{"formula": "4H-Ge", "sg": "P63/mmc", "case": "+1.12% shear strain between [1-100] and [0001]", "xc": "GFN1-xTB (tight binding)", "remark": "without LO-TO splitting", "highest zone-center phonon [cm-1]": 230, "experiment": "unstrained Ge (diamond cubic, Fd-3m): highest zone-centre phonon 300.5 cm⁻¹ (300 K, micro-Raman spectroscopy)"}
{"formula": "WGeSi2O8", "sg": "Pm", "xc": "HSE06 hybrid DFT", "calculated band gap [eV]": 0.00}